Calculated properties

SnMoS3Se (space group C2/m, No. 12), 2D form, 2 layers
functional: HISS
calculated band gap: 0.00 eV

Cs4BeP2(11-20) surface (space group R-3m, No. 166), 9.0 Å film
functional: DFT-HSE06
calculated band gap: 0.88 eV

Sn3Si3N8 (space group Cc, No. 9)
functional: GW (G0W0 from PBEsol)
calculated band gap: 2.61 eV

Mg3Y3CuZn2(10-10) surface (space group P-62m, No. 189), 12.8 Å film
functional: DFT-HSE06
calculated band gap: 0.00 eV

C40 TiSi2(11-20) surface (space group P6_222, No. 180), 8.6 Å film
functional: DFT-HSE06
calculated band gap: 0.00 eV
measured: bulk TiSi2 (face-centred orthorhombic, Fddd): band gap = 0 eV (a metal, no gap)

Ag3Cu2(101) surface (space group P4/nmm, No. 129), 11.2 Å film
functional: HSE12
calculated band gap: 0.00 eV

YBiO3 (space group R-3, No. 148)
functional: DFT (LDA)
calculated band gap: 2.76 eV
measured: YBiO3 (defective fluorite-type cubic, Fm-3m): smallest direct gap = 3.6 eV (film, spectroscopic ellipsometry and optical transmission)

Ca4SnP (space group P4/mmm, No. 123)
functional: DFT (LDA)
calculated band gap: 0.00 eV

Cs4RhO4(100) surface (space group I4/m, No. 87), 8.6 Å film
functional: DFT-HSE06
remark: not the ground state
calculated band gap: 1.85 eV

PdPtAg2O4 (space group P2/m)
functional: DFT-HSE06
calculated band gap: 0.98 eV

Ta2Ru5As (space group Pbam), (100) surface, 13.5 Å film
functional: DFT-HSE06
calculated band gap: 0.00 eV

Pd3Te (space group I-4)
functional: DFT-HSE06
calculated band gap: 0.00 eV
measured: Pd3Te (phase not stated): band gap = 0 eV (a metal, no gap)

Mg4ZnS3Se2 (space group Cm, No. 8)
functional: DFT (LDA)
calculated band gap: 2.18 eV

Mg3Y4Ru2 (space group P2/m), (110) surface, 3.4 Å film
functional: AM05
calculated band gap: 0.00 eV

BaZn(11-20) surface (space group P6_3/mmc, No. 194), 11.5 Å film
functional: BEEF-vdW
calculated band gap: 0.00 eV

Cd2HgTe3 (space group Cmc2_1, No. 36)
functional: HSE12s
calculated band gap: 1.08 eV

Cs2RbScF6 (space group Fm-3m)
functional: r2SCAN+SOC
calculated band gap: 7.44 eV

Li2PtH6(111) surface (space group Fm-3m, No. 225), 7.6 Å film
functional: DFT-HSE06
calculated band gap: 4.43 eV

BaInTaO5(010) surface (space group C2/c, No. 15), 9.7 Å film
functional: DFT-r2SCAN
calculated band gap: 1.28 eV

Cr4N(110) surface (space group Fdd2, No. 43), 9.4 Å film
functional: DFT-r2SCAN
calculated band gap: 0.00 eV

ZrNbAlC (space group P-3m1, No. 164)
functional: r2SCAN+rVV10+SOC
calculated band gap: 0.00 eV

WSSe (space group Pmma, No. 51), 2D form, 2 layers
functional: r2SCAN+D3(BJ)
calculated band gap: 1.42 eV
measured: WSSe (P3m1): optical gap = 1.84 eV (film, 1 layer, photoluminescence band centre)

NiB (space group Cmcm, No. 63)
functional: DFT-HSE06
calculated band gap: 0.00 eV
measured: band gap = 0 eV (metallic, no gap)

RhTeBr (space group R3m, No. 160)
functional: HLE17
calculated band gap: 1.09 eV